Calculated properties

- calcium rhodium silicide (CaRh2Si2) (space group I4/mmm): r2SCAN unit-cell parameter a 4.074 Å, lattice parameter c 10.00 Å, ρ_calc 6.040 g/cm3, average nearest-neighbor distance 2.532 Å, shortest interatomic distance d_min 2.377 Å [observed: a = 4.069, c = 9.984 Å (293 K, powder XRD)]
- iron tin bismuth oxide (Fe2SnBiO6) (space group R3), neutral point defect Bi(Sn), supercell of 40 atoms: HLE17 (remark: not the ground state) electronic density of states near the Fermi level (within about 0.4 eV) 0.308 states/eV per atom, DOS spin polarization near E_F -99.98 %, net spin magnetic moment per cell 37 Bohr magnetons, maximum atom-resolved spin moment 3.983 Bohr magnetons